r2SCAN gives Li4Ga3Si3O12Br in P-43n a V/N of 13.6 Å^3/atom.
r2SCAN+rVV10 gives Ag2MnSnTe4 in I-42m a V/N of 32.4 Å^3/atom.
When Ba3SnO (Pm-3m) is measured, the volume is 32.34 Å³/atom (diffraction). r2SCAN+rVV10 predicts that cubic antiperovskite Ba3SnO has a V/N of 32.1 Å^3/atom.
r2SCAN gives Sr2Ti2As2OF2 in I4/mmm a V/N of 17.8 Å^3/atom.
r2SCAN predicts that LiSbF6 in R-3 has a V/N of 12.7 Å^3/atom.
r2SCAN+rVV10 predicts that BaV2O2F8 in #2 has a V/N of 13.1 Å^3/atom.
r2SCAN gives KNaTiO3 in #15 a V/N of 14.2 Å^3/atom.
r2SCAN gives inverse perovskite Sc3AlC a V/N of 18.2 Å^3/atom.
Experiment gives MoNi3 (Pmmn) a volume of 11.90 Å³/atom (diffraction). r2SCAN predicts that MoNi3 in #59 has a V/N of 11.5 Å^3/atom.
r2SCAN+U gives Ti3V5O16 in #8 a V/N of 10.9 Å^3/atom.
r2SCAN+rVV10 gives InAsS in #11 a V/N of 21.7 Å^3/atom.
r2SCAN gives Ba3Fe2O5Te in #123 a V/N of 17.9 Å^3/atom.